| crystal | symmetry | case | experiment | method | remark | calculated electronic band gap [eV] |
|---|---|---|---|---|---|---|
| orthorhombic CaZrO3 | Pnma | (001) surface, 5.6 Å film | - | DFT-HSE06 | - | 4.73 |
| CdCl$_{2}$OPb | P2$_{1}$/c | (010) facet, film thickness 18.1 Å | - | DFT-HSE06 | - | 4.51 |
| Co$_{3}$Ti | - | thin film exposing the (0001) face, ≈8 Å thick, Ti → Pt substitution at the outermost Ti sites | - | DFT (LDA) | - | 0.00 |
| CsI$_{3}$Yb | Pnma | (001) facet, film thickness 8.3 Å | - | BEEF-vdW | 4f levels left out | 3.76 |
| MoO$_{4}$Sr | P2$_{1}$/c | (001) facet, film thickness 7.0 Å | - | DFT-HSE06 | - | 5.62 |
| AuLuSi | P$\bar{6}$m2 | (11$\bar{2}$0) facet, film thickness 6.4 Å | - | DFT-HSE06 | - | 0.00 |
| CuGaO$_{3}$SSr$_{2}$ | P4/nmm | - | band gap = 2.43 eV (powder, diffuse reflectance) | HSE12 | - | 2.47 |
| Mg$_{2}$O$_{3}$Zn | Ama2 | (010) facet, film thickness 4.0 Å | - | HISS | - | 4.33 |